formula & symmetry & system & functional & remark & result & measured \\
\hline
Mg2Au2Ga & C2/m, #12 & - & HSE06 & - & computed Eg 0.0 eV & - \\
HfNi4Au & F-43m, #216 & - & LDA & - & formation energy from the elements -0.5 eV/atom & - \\
SnO2 & P3221, #154 & - & r²SCAN & - & volume 17 A^3/atom & SnO2 (P42/mnm): volume = 11.92 Å³/atom (diffraction) \\
Mg2AgGaTe4 & I-42m & +1.5% uniaxial strain along [001] & r²SCAN & - & lowest optical-branch frequency at the BZ center (negative for an imaginary mode) 40.74 cm^-1 & - \\
Zr2SiAsTe2 & P-4m2, #115 & - & LDA & - & lowest optical-branch frequency at the BZ center (negative for an imaginary mode) 70.34 cm^-1 & - \\
PbS2 & I4/mcm, #140 & ε_[100] = +3.6%, uniaxial & HSE06 & - & computed Eg 0.5 eV & - \\
TaIr & P4/mmm, #123 & - & PBEsol & - & B0 299 GPa & - \\
Rb2NaInF6 & I4/m, #87 & - & TASK & - & computed Eg 8.4 eV & - \\
Al3In2P4Sb & P1, #1 & - & PET-MAD-S 1.6 (machine-learned potential) & - & longitudinal wave velocity of the polycrystalline aggregate 5.440 km s⁻¹; polycrystalline shear wave velocity 3.039 km s⁻¹; Debye temperature from elastic constants 348.9 K & - \\
CsKPdCl4 & Pmmm & -3% biaxial strain in the (001) plane & r²SCAN & - & longest Pd–X distance (X = first-shell neighbor) 2.317 Å; relative change in the (001) interplanar spacing 1.913 % & - \\
Cd4HgS4Se & R3m & - & r²SCAN0+SOC & - & computed Eg 2.2 eV & - \\
KBaI3 & Cmcm, #63 & - & r²SCAN & - & conduction-band effective mass 0.75 m_0 & - \\
Li2CdSnS4 & I-42m, #121 & +1.5% (001) biaxial strain & PBEsol+D3(BJ) & - & computed minimum direct band gap 1.846 eV & unstrained Li2CdSnS4 (Pmn21): band gap = 3.26 eV (powder, diffuse reflectance) \\
La2SrSnO6 & R-3, #148 & - & r²SCAN & - & volume 16 A^3/atom & - \\
Sc2InN3 & Pmmm, #47 & - & r²SCAN & without LO-TO splitting & highest phonon wavenumber at q = 0 (without LO–TO splitting) 631 cm^-1 & - \\
Hf4Al2CF & P-3m1, #164 & lattice parameters set to Hf4Al2CN values & HISS+SOC & - & computed Eg 0.0 eV & - \\
zinc blende GaN & - & - & PBEsol & - & volume 11 A^3/atom & GaN (P63mc): volume = 11.52 Å³/atom (diffraction) \\
Ge3Si5 & R3m & - & MACE-MPA-0 (machine-learned potential) & - & lowest optical-branch frequency at the BZ center (negative for an imaginary mode) 68.05 cm^-1 & - \\
TiW2O8 & P-3m1, #164 & - & rVV10 & doubtful: the cell is unstable against strain in DFT & C11 32.33 GPa; C12 175.4 GPa; C13 28.78 GPa; C33 24.79 GPa; C44 -51.54 GPa & - \\
BiBr3 & C2/m, #12 & -0.5% (001) biaxial strain & rVV10 & - & E_strain 0.155 meV/atom; average in-plane stress (tensile positive) -0.142 GPa & - \\
alpha-O & C2/m & at 1.5 GPa & rev-vdW-DF2 & - & computed Eg 0.8 eV & - \\
AgZn2InSe4 & I-42m, #121 & - & PBEsol & - & lowest optical-branch frequency at the BZ center (negative for an imaginary mode) 44.46 cm^-1 & - \\
KAgBr2 & P4/nmm, #129 & - & r²SCAN & - & mass density 3.835 g/cm³; mean distance to the closest neighbouring atom 2.818 Å; unit-cell parameter a 5.201 Å; lattice parameter c 9.818 Å; K-site bond length averaged over the 14 nearest neighbours 3.886 Å & - \\
L10 PtMn & - & - & SCAN & - & net magnetization 0.0 Bohr magnetons per atom & - \\